With r2SCAN meta-GGA, we obtain for LuFe2SiC (Cmcm) a volume per atom of 13.0 A^3/atom. With r2SCAN+rVV10, we obtain for VPS3 (R-3, no. 148) a theoretical density of 3.08 g/cc, an energy relative to the most stable decomposition products of -41 meV per atom and an atomization energy per atom of 4.33 eV/atom. With HSE06 hybrid DFT, we obtain for α-Zn3V2O8 a computed bandgap energy of 4.33 eV. Measurements on it find a band gap of 2.96 eV (powder, UV-vis absorption edge with integrating sphere). Calculations on Sr3CoTaO7 (I4mm) with r2SCAN+U (remark: the magnetic order is undecided) yield a net magnetic moment μ of 0.00 μB per atom. With r2SCAN+U, we obtain for CuRuO3 (Im-3, no. 204) a K_0 of 239 GPa. Calculations on PrTh3 (Pm-3m) with r2SCAN meta-GGA yield a K_0 of 48 GPa. Calculations on BaVC (P4/nmm, no. 129) with r2SCAN meta-GGA yield a heat of formation of -0.31 eV/atom. With r2SCAN meta-GGA, we obtain for a (001)-oriented surface of WMn4SiB2 (I4/mcm, no. 140) a vacuum work function of 4.85 eV. Calculations on a (110)-oriented surface of beta-PdCu with PET-MAD, on structures that it relaxed and DFT didn't (remark: on (110), next to Cu and Pd) yield a co-adsorption energy of neighbouring H2 fragments from a machine-learning interatomic potential at its own optimised geometries of -0.96 eV. Calculations on Mn3MoN4 (Pmn21, no. 31) with r2SCAN meta-GGA yield a theoretical density of 5.27 g/cc, an energy relative to the most stable decomposition products of 32 meV per atom and an atomization energy per atom of 4.89 eV/atom. Calculations on Nb2FeC (R-3m) with r2SCAN meta-GGA yield a theoretical density of 7.50 g/cc, an energy relative to the most stable decomposition products of 207 meV per atom, an atomization energy per atom of 6.52 eV/atom and an electronic DOS g(E_F) of 0.42 per eV per atom. Calculations on K2Ba2SCl4 (Pmm2, no. 25) with r2SCAN meta-GGA yield a net magnetic moment μ of 0.00 μB per atom. With r2SCAN meta-GGA, we obtain for Fe3CoAl4 (I4/mmm, no. 139) a net magnetic moment μ of 0.12 μB per atom. With r2SCAN meta-GGA, we obtain for Sr2LaAlO5 (Fmmm, no. 69) a theoretical density of 5.42 g/cc and an atomization energy per atom of 6.13 eV/atom. With HSE06 hybrid DFT, we obtain for Cd3IrO6 (Ia-3, no. 206) a computed E_g^dir of 1.38 eV. With r2SCAN meta-GGA, we obtain for Al3B (P-3m1, no. 164) a theoretical density of 2.81 g/cc, an energy relative to the most stable decomposition products of 32 meV per atom, an atomization energy per atom of 4.23 eV/atom and an electronic DOS g(E_F) of 0.26 per eV per atom. With r2SCAN+DMFT at 600 K with J = 1 eV and a fixed double counting, paramagnetic, we obtain for Zr6MnTe2 (P-62m, no. 189) (j: 1.0, double counting: fixed, bands: r2scan, kelvin: 600) a computed paramagnetic-phase band gap from dynamical mean-field theory of 0.0 eV and a largest equal-time local moment along one axis in DMFT of 2.54 Bohr magnetons. Calculations on LuNi7O8 (I4/mmm, no. 139) with r2SCAN+U yield a net magnetic moment μ of 0.00 μB per atom. With r2SCAN+U, we obtain for CoGaGeO5 (Cc, no. 9) a heat of formation of -1.70 eV/atom. Calculations on BaAg (Pm-3m) with r2SCAN meta-GGA yield a volume per atom of 34.0 A^3/atom. In the lab, BaAg (Pnma) shows a volume of 35.86 Å³/atom (diffraction). Calculations on Rb5ZnGeBr3 (P4/nmm) with r2SCAN meta-GGA yield a net magnetic moment μ of 0.00 μB per atom. Calculations on Ba2RuO6 (P21/c) with r2SCAN meta-GGA yield a volume per atom of 15.1 A^3/atom. Calculations on BeCN2 (P21/c, no. 14) with r2SCAN meta-GGA yield a rigidity modulus of 115 GPa and a Young's modulus E of 288 GPa. Calculations on Mn16Be8AlSi23 (P4mm, no. 99) with r2SCAN meta-GGA yield a theoretical density of 5.32 g/cc, an energy relative to the most stable decomposition products of 20 meV per atom, an atomization energy per atom of 4.28 eV/atom and an electronic DOS g(E_F) of 0.20 per eV per atom. Calculations on Cu2MoO6 (P42/mnm, no. 136) with r2SCAN meta-GGA yield a heat of formation of -1.14 eV/atom. Calculations on GdCu3O3 (P2/c, no. 13) with r2SCAN meta-GGA yield a net magnetic moment μ of 0.00 μB per atom. Calculations on SbI2Cl (P-1, no. 2) (light: 405, lifetime: 1, gap: HSE06, bands: semilocal) with AMSET (on r2SCAN's bands) yield an electron mobility in the cell of 3.9 cm²/(V s) and a μ_h in the photovoltaic cell of 2.2 cm²/(V s). With DFT (PBEsol), we obtain for a (01-12)-oriented surface of Zr2Nb3Fe7 (P-3m1, no. 164) a vacuum work function of 3.85 eV. Calculations on Ta2S5 (C2/m) with rev-vdW-DF2 yield a theoretical density of 5.63 g/cc and an energy relative to the most stable decomposition products of 65 meV per atom. With r2SCAN meta-GGA, we obtain for a (101)-oriented surface of K2Na3SiP3 (P21/c, no. 14) a surface energy γ of 0.33 J/m^2. Calculations on Cs2TlInS4 (I-4, no. 82) with HSE06 hybrid DFT yield a computed bandgap energy of 2.29 eV. With r2SCAN+rVV10, we obtain for Y2Mg4C3Se (P-3m1, no. 164) a computed bandgap energy of 1.16 eV.